DFT results

Task: estimate the HISS result for the (110) surface plane of Zn₂Cu₄Y₃ (#12) (11.6 Å film).
Answer: WF 3.5 eV

Task: estimate the revTPSS result for Hg₄BeTe₅ (#8).
Answer: atomic volume 33 Å³ per atom

Q: What does WC give for the (0001) surface plane of D019 Co₃Mo (8.1 Å film)?
A: The DOS within ~0.2 eV of EF is 1.059 states/eV per atom, the spin polarisation of the electronic states near the Fermi level is -31.96 % and the maximum local spin moment is 0.605 Bohr magnetons.

Task: estimate the BLYP result for SrSn2Te3 (Immm).
Answer: me* 0.14 m0

Task: estimate the r2SCAN result for CrBaO₄ (#63).
Answer: calculated direct gap Eg,dir 2.728 eV
Measurements on CrBaO4 (Pnma) find a band gap of 2.63 eV.

Q: What does HSE06 give for the (101) surface plane of Ta₃B₂ (#127) (7.2 Å film) (remark: doubtful: it includes the strain energy of another functional's geometry)?
A: The E_surf is 4.0 J/m^2.

Q: What does M06-SX give for Sr4MgZnSbAs3 (Cm) (remark: doubtful: it includes the strain energy of another functional's geometry)?
A: The formation energy referenced to the Cm phases of Sr₄MgZnSb₄ and Sr₄MgZnAs₄ is 11.53 meV/atom.

Task: estimate the r2SCAN result for Fe at the In position in h-InYO₃ (1 in 6).
Answer: substitution energy 0.4 eV

Task: estimate the PET-MAD-S 1.6 (machine-learned potential) result for Ag at the Ti position in GaTi₂C MAX phase (#194) (1 in 16).
Answer: substitution energy 4.0 eV

Q: What does PBEsol give for the neutral Re self-interstitial in Re₄Hf₉O₃ (#194) (32-atom cell, from the pure elements)?
A: The E_f is 1.1 eV.

Q: What does PBEsol give for MgCd2Hg2O5 (C2/m)?
A: The E_f is -1.1 eV atom⁻¹.

Task: estimate the TASK result for the (11-20) surface of YInSn (P3m1) (4.6 Å film).
Answer: WF 4.1 eV

Q: What does r²SCAN+D3(BJ) give for Li₂HCl (#166) (remark: doubtful)?
A: The harmonic mean of the directional hole effective masses is 0.863 m0.

Task: estimate the PET-MAD-S 1.6 (machine-learned potential) result for a neutral Ir vacancy (next to 10 Ir and 2 Zn) in Ir7Zn (Fm-3m) (32-atom cell, Zn-rich).
Answer: E_f 1.4 eV

Task: estimate the r2SCAN result for Ga₃ZnCo₄ (#166).
Answer: DOS within ~0.2 eV of EF 0.301 states/eV per atom, G_VRH 104.4 GPa, Young's modulus (Voigt–Reuss–Hill average) 266.7 GPa, C11 357.4 GPa, C12 131.6 GPa and C13 109.1 GPa

Task: estimate the r2SCAN result for the (100) surface plane of WCaO₄ (#141) (3.7 Å film).
Answer: calculated direct gap Eg,dir 5.209 eV

Q: What does HSEsol give for Cd₅Mg₃S₆Se₂ (#8)?
A: The calculated max. energy gap near EF is 2.322 eV and the calculated electronic gap between occupied and empty levels is 2.322 eV.

Task: estimate the HSE06 result for the (110) surface plane of CuSc₃O (#63) (6.3 Å film).
Answer: calculated electronic band gap 0.0 eV

Q: What does HSE06 give for Ga at the Zn position in ZnHgS₂ (#122) (1 in 8) (remark: doubtful: it includes the strain energy of another functional's geometry)?
A: The substitution energy is 1.1 eV.

Task: estimate the HSE06 result for AgLaOSe (#129).
Answer: calculated max. energy gap near EF 2.181 eV and calculated electronic gap between occupied and empty levels 2.181 eV

Q: What does MACE-MPA-0 (machine-learned potential) give for InMnLa₃S₇ (#173) (remark: not the ground state)?
A: The C44 is 26.98 GPa, the highest phonon frequency at q = 0 for the cell used in the calculation is 330.4 cm⁻¹, the ν (Hill average) is 0.285, the longitudinal wave speed cL in a polycrystal is 4.106 km/s, the polycrystalline transverse sound velocity is 2.252 km/s and the elastic-constant Debye temperature TD is 258.5 K.

Q: What does PET-OMat-S (machine-learned potential) give for Hf5ZrRuS (P1)?
A: The polycrystalline transverse sound velocity is 2.055 km/s and the elastic-constant Debye temperature TD is 250.4 K.

Task: estimate the r²SCAN+D3(BJ) result for a sheet of ScSeCl (Pmmn) (3 layers).
Answer: harmonic mean of the directional hole effective masses 0.367 m0

Q: What does r2SCAN give for Ti₂CPb (#12)?
A: The elastic-constant Debye temperature TD is 351.6 K.

Task: estimate the r2SCAN result for Ge at the As position (site 2 of 2) in CaAs₂ (#11) (1 in 16).
Answer: unit-cell edge length a 4.475 Å, cell length b 3.762 Å, c-axis lattice parameter 8.519 Å, average of the 2 shortest interatomic distances from the doping site 2.506 Å and volume change per atom -0.117 %

Task: estimate the r²SCAN-L result for SnAg₄Mg₂GeSe₈ (#5).
Answer: median optical transition energy 4.423 eV

Task: estimate the MS1 result for a free-standing 2D crystal of CrSnInF₆ (#143) (2 layers) (remark: doubtful).
Answer: VBM depth below vacuum 7.9 eV

Q: What does vdW-DF3-opt1 give for Ta substituting for Y (site 2 of 2) in Y3Zn2Ga4 (C2/m) (1 in 9)?
A: The DOS within ~0.4 eV of EF is 0.473 states/eV per atom.

Q: What does BEEF-vdW give for SrLaAgSTe2 (Cmcm) (remark: doubtful: it includes the strain energy of another functional's geometry)?
A: The E_f is -1.4 eV atom⁻¹.

Q: What does r²SCAN+rVV10 give for B-type Y₂O₃?
A: The atomic volume is 14 Å³ per atom.
Measurements on Y2O3 (Ia-3) find a volume of 14.89 Å³/atom (diffraction).

Q: What does r²SCAN+rVV10 give for a free-standing 2D crystal of MoTiSeTe₃ (#12) (2 layers)?
A: The DOS within ~0.2 eV of EF is 0.621 states/eV per atom.

Q: What does HSE06 give for a free-standing 2D crystal of AsSeCl?
A: The calculated max. energy gap near EF is 1.945 eV and the calculated electronic gap between occupied and empty levels is 1.945 eV.